Computed values

Cd1 Ni1 Ti1 (P-62m), gold incorporated on the nickel sublattice (next to 3 Cd, 2 Ni and 6 Ti), with 16.7% gold
functional: GGA-PBEsol
electronic density of states near the Fermi level (within about 0.4 eV): 0.880 states/eV per atom

As2 S3 Y4 (P-6m2)
functional: DFT-LDA
theoretical VBM–CBM gap: 0.00 eV

C2 Mo1 Si1 (P6<sub>3</sub>mc), (11-20) slab, 7.8 Å slab
functional: r²SCAN
work function φ: 4.59 eV

L10 iron platinum (P4/mmm), ε<sub>biaxial</sub> = +1.6%, strain plane (001)
functional: GGA-PBE
electronic density of states near the Fermi level (within about 0.4 eV): 0.785 states/eV per atom
electron spin polarization in an energy window around E<sub>F</sub>: -49.84 %
maximum local spin moment: 3.001 μB
experiment: FePt (P4/mmm): ordered moment 2.8 μB (for Fe, by neutron diffraction, on a bulk sample)

rock-salt magnesium sulphide
functional: HSE06@PBE
theoretical widest gap in the density of states around E<sub>F</sub>: 3.825 eV
theoretical highest occupied to lowest unoccupied eigenvalue gap: 3.825 eV

Na1 O4 Pd3 (Pm-3n), cadmium incorporated on the sodium sublattice, site fraction 1/4
functional: GGA-PBE
remark: doubtful
electronic density of states near the Fermi level (within about 0.4 eV): 0.387 states/eV per atom

Al3 As2 Ga3 P4 (Pmm2), germanium incorporated on the arsenic sublattice (site 2 of 2), site fraction 1/4
functional: GGA-PBE
unit-cell parameter a: 3.921 Å
unit cell dimension b: 3.923 Å
cell parameter along the c axis: 17.03 Å
average nearest-neighbor distance at the 4-coordinate dopant site: 2.481 Å
per-atom volume change ΔV/V<sub>0</sub>: 0.329 %

Al1 N3 Sc1 Y1 (C2/c)
functional: GGA-PBE
remark: doubtful: the cell and its end members may not have kept one structure
alloy formation enthalpy from the Immm parent compounds Sc<sub>2</sub>AlN<sub>3</sub> and Y<sub>2</sub>AlN<sub>3</sub>: 33.13 meV per atom

cadmium(II) telluride, aluminum incorporated on the cadmium sublattice, site fraction 1/16
functional: GGA-PBEsol
substitution energy: 0.94 eV

Al2AsSb (P3m1)
functional: PBE0@PBE
theoretical minimum vertical band gap: 1.567 eV

CdZn2S3 (I-4m2)
functional: PBE0
theoretical widest gap in the density of states around E<sub>F</sub>: 3.423 eV
theoretical highest occupied to lowest unoccupied eigenvalue gap: 3.423 eV

GeSb2Se2Te2 (R3m), sheet, 1 layer
functional: rev-vdW-DF2
remark: doubtful
VBM depth below vacuum: 5.29 eV

Si2CGe (P-4m2), neutral Ge vacancy, 32-atom cell, from the pure elements
functional: GGA-PBE
remark: doubtful: it includes the strain energy of another functional's geometry
defect formation energy: -2.26 eV

A-type Lu2O3 (P-3m1), (10-11) surface, 8.1 Å film
functional: HSEsol
electron affinity (EA): 1.83 eV
experiment: Lu2O3 (Ia-3): electron affinity 2 eV

Fe6Co3PdNi2 (Cmmm), neutral Pd-on-Fe antisite (next to 4 Co, 4 Fe, 2 Ni and 2 Pd), 24-atom cell
functional: GGA-PBEsol
avg. 1NN radial relaxation around the defect (+ outward, − inward): 0.030 Å
maximum host-atom displacement: 0.082 Å

S1 Se1 V1 (P6<sub>3</sub>mc), free-standing 2D crystal, 2-layer-thick film
functional: PW91
electronic density of states near the Fermi level (within about 0.2 eV): 0.821 states/eV per atom